| Compound | Space group | Case | Method | Remark | Result | measured |
|---|---|---|---|---|---|---|
| InSe<sub>3</sub> | P1 | - | DFT-HSE06 | - | theoretical least direct gap 1.54 eV; theoretical band gap with spin-orbit coupling 1.38 eV | - |
| AgAsF<sub>6</sub> | Fm-3m | - | r2SCAN+rVV10 | - | net magnetic moment 0.00 μB/atom | - |
| DyYFe<sub>4</sub> | F-43m | - | DFT-r2SCAN | - | density 7.99 g/cm³; states at Fermi level 1.01 per eV per atom | - |
| MnP-type ZrTe | - | - | DFT-r2SCAN | - | formation energy -1.01 eV/atom | - |
| VCoSi(112) surface | Pnma | - | DFT-r2SCAN | - | surface energy 2.51 J/m2 | - |
| Cu<sub>8</sub>Ga<sub>7</sub>SbO<sub>16</sub> | P1 | - | DFT-r2SCAN | - | electronic permittivity by r2SCAN 5.84 | - |
| Zr<sub>40</sub>In<sub>10</sub>N<sub>20</sub>S | Cm | no spin | DFT-r2SCAN | - | formation energy -1.20 eV/atom | - |
| YPtZn | Pnma | - | DFT-r2SCAN | - | net magnetic moment 0.00 μB/atom | - |
| Cs<sub>2</sub>GeTe<sub>3</sub>O<sub>12</sub>(11-23) surface | R-3m | - | DFT-r2SCAN | may be polar | surface energy 1.14 J/m2 | - |
| MgAl2Se4 | R-3m | scheme: MBD-FI, parts: layers | HSE06 without dispersion (on r2SCAN+rVV10's structures) | - | exfoliation energy in HSE06 without a dispersion term -1.2 meV/Å² | - |
| GaTi<sub>4</sub>N<sub>3</sub> | P6<sub>3</sub>/mmc | chlorine interstitial (Cl<sub>i</sub>) | DFT-r2SCAN | - | binding energy of one added Cl atom -2.68 eV; volume that one added Cl atom takes up 16.4 Å³; change of the cell's net moment with one Cl atom added 0.00 μB | - |
| Rb<sub>2</sub>Ga<sub>2</sub>B<sub>2</sub>P<sub>4</sub>O<sub>16</sub>(OH)<sub>2</sub> | P1 | - | DFT-r2SCAN | - | density 3.58 g/cm³; energy above competing phases 11 meV/atom; cohesive energy 5.28 eV/atom | - |
| SbO(PO4) | C2/c | - | DFT-PBEsol | - | volume 12.6 Å³/atom | volume = 12.35 Å³/atom (diffraction) |
| Y<sub>7</sub>Mg<sub>3</sub>Ge<sub>8</sub> | P2<sub>1</sub> | - | DFT-r2SCAN | - | volume 22.2 Å³/atom | - |
| Tl<sub>2</sub>SiSe<sub>3</sub> | P-1 | neutral selenium vacancy defect (v<sub>Se</sub>) | DFT-r2SCAN | - | change of the net moment by a vacancy 0.00 μB | - |
| Sm<sub>3</sub>Ru | Pnma | - | DFT-r2SCAN | - | shear modulus 21 GPa; Young's modulus 55 GPa | - |
| Y<sub>2</sub>Cu<sub>2</sub>Zn | Immm | - | r2SCAN+rVV10 | - | shear modulus 27 GPa; Young's modulus 72 GPa | - |
| rhombohedral F₄₈In₈RuSc₇ | R3̄ | - | DFT-r2SCAN | - | formation energy -3.37 eV/atom | - |
| orthorhombic CaNbO<sub>3</sub>(121) surface | - | - | r2SCAN+rVV10 | - | work function 3.04 eV | - |
| Ru<sub>2</sub>Pt<sub>3</sub> | I4/mmm | - | DFT-r2SCAN | - | volume 14.6 Å³/atom | - |
| Ga4GeSb2Se | I-4 | - | r2SCAN+rVV10 | - | density 5.41 g/cm³; energy above competing phases 17 meV/atom; cohesive energy 3.32 eV/atom | - |
| AgCu<sub>2</sub>PS<sub>4</sub> | Pmn2<sub>1</sub> | - | DFT-HSE06 | - | formation energy -0.37 eV/atom | - |
| HfZr3O8 | P-1 | - | r2SCAN+rVV10 | - | volume 11.6 Å³/atom | - |
| ScV<sub>2</sub>O<sub>6</sub> | C2/m | - | r2SCAN+U | - | formation energy -2.79 eV/atom | - |
| Sc<sub>3</sub>SbTe<sub>2</sub>(01-12) surface | R-3m | - | DFT-PBEsol | - | work function 3.90 eV | - |
| NiO(311) surface | Fm-3m | slab: large | the study of adsorption in HSE06 (starting from r2SCAN's structures) | - | adsorption energy of OH by HSE06 -0.152 eV | - |
| La<sub>3</sub>Mg<sub>2</sub>(001) surface | I4/mmm | - | r2SCAN+rVV10 | - | work function 2.61 eV | - |
| La4Sn3 | I-43d | - | r2SCAN+rVV10 | - | shear modulus 30 GPa; Young's modulus 75 GPa | - |
| SrAl<sub>4</sub>O<sub>7</sub> | C2/c | iron on the aluminum site (Fe<sub>Al</sub>) | the study of a defect (r2SCAN, against HSE06's band edges) | - | defect's formation energy in mid-gap, under the growth that favours it 0.52 eV | - |
| Sc<sub>2</sub>Ni<sub>2</sub>In | Cmmm | - | DFT-r2SCAN | - | volume 17.4 Å³/atom | - |
| GaAlS3 | Cc | - | DFT-HSE06 | - | volume 22.2 Å³/atom | - |
| delta′-SrSiO<sub>3</sub> | - | iron interstitial (Fe<sub>i</sub>) | the study of a defect (r2SCAN, against HSE06's band edges) | - | defect's formation energy in mid-gap, under the growth that favours it 3.14 eV; interstitial's formation energy in mid-gap, from its element 3.14 eV | - |